GGA-PBEsol run on Cs2GeCl4Br2 (I4/mmm) finished: formation energy = -1.4 eV/atom
SevenNet-0 (machine-learned potential) run on ordered K2Si0.5Ge0.5As2 (I222) finished: formation energy = -0.4 eV/atom
r2SCAN meta-GGA run on Ni10CrV (C2/m) (remark: doubtful) finished: formation energy = -0.1 eV/atom
r2SCAN+SOC run on SnSi8C (R3m) finished: formation energy = 0.3 eV/atom
r2SCAN+D3(BJ) run on ordered Hf0.5Zr0.5Br2.5Cl0.5 (Cm) finished: formation energy = -1.8 eV/atom
SevenNet-l3i5 (machine-learned potential) run on PbZr2Ca2GeO10 (P1) finished: formation energy = -2.5 eV/atom
r2SCAN+SOC run on ordered Ba0.5Sr0.5CuZn (P-3m1) finished: formation energy = -0.1 eV/atom
r2SCAN meta-GGA run on ZnCuRbSe2 (Cmme) finished: formation energy = -0.8 eV/atom
r2SCAN meta-GGA run on zinc aluminum telluride (P-42m) finished: formation energy = -0.6 eV/atom
WC run on ordered AgGaS0.5Te1.5 (C2) finished: formation energy = -0.3 eV/atom
SG4 run on ordered ZrIn0.5Al0.5 (P4/mmm) finished: formation energy = -0.4 eV/atom
MS2 run on Ga5RhSc (P4/mmm) finished: formation energy = -0.6 eV/atom
r2SCAN meta-GGA run on La2IrRh (Fm-3m) finished: formation energy = -0.7 eV/atom
optB88-vdW run on L12 SnPt3 finished: formation energy = -0.4 eV/atom [observed: formation enthalpy -200.8 kJ/mol (298 K, direct calorimetry)]
HSE06 hybrid DFT run on Al4In2P5As (P3m1) (remark: doubtful: it includes the strain energy of another functional's geometry) finished: formation energy = -0.6 eV/atom
MACE-MPA-0 (machine-learned potential) run on Ga2ZnZr (P4/mmm) finished: formation energy = -0.5 eV/atom